Benchmark for Al8O5(BO4)(BO3)3 (C2/m)

Volume
- expt.: 10.30 Å³/atom (293 K, diffraction)
- calculated, r²SCAN: 10.25 Å³/atom